First-principles data

Within DFT (PBEsol), rhombohedral CrBiTe2 (#166) is found to have a bulk modulus K of 48 GPa. trigonal Ga3Y4BN8 (#156) was studied in DFT (r2SCAN), where its electron effective mass equals 0.18 m_e. Within MACE-MPA-0 (machine-learned potential), tetragonal Ta7Cr (#139) (with the lattice vectors of V7Cr) is found to have a VRH shear modulus G of 48.50 GPa, an E_Hill of 141.6 GPa, an elastic tensor component C11 of 681.5 GPa, an elastic tensor component C12 of 491.2 GPa, an elastic tensor component C13 of 564.4 GPa and an elastic tensor component C33 of 635.0 GPa. Within DFT (r2SCAN), cubic VMnFeMg (#216) (remark: doubtful) is found to have a mean density of states in a window of roughly ±0.2 eV centred on E_F of 0.482 states/eV per atom, an avg. Fermi velocity v_F of 4.237 10⁵ m/s, a near-E_F spin polarization of 16.77 % and a largest on-site spin moment of 3.587 μ_B. Within DFT (PBEsol), tetragonal PtNi3 (#139) is found to have a bulk modulus K of 240 GPa. Within DFT (PBEsol), rhombohedral YInTeSe (#160) is found to have a volume of 29.6 Å^3/atom. When FeNi (P4/mmm) is measured, the volume is 11.49 Å³/atom (diffraction). FeNi (Pm-3m) was studied in DFT (PBEsol), where its volume equals 11.1 Å^3/atom. orthorhombic SnCu3O4 (#25) was studied in BEEF-vdW (remark: doubtful: it includes the strain energy of another functional's geometry), where its energy difference ΔE with respect to the I-42m ordered configuration equals 11.76 meV atom⁻¹.